Calculated properties

compound	space group	method	atomic volume [Å^3/atom]	experiment
SeO2	P1	r2SCAN+rVV10	16.7	SeO2 (P42/mbc): volume 14.58 Å³/atom (139 K, diffraction)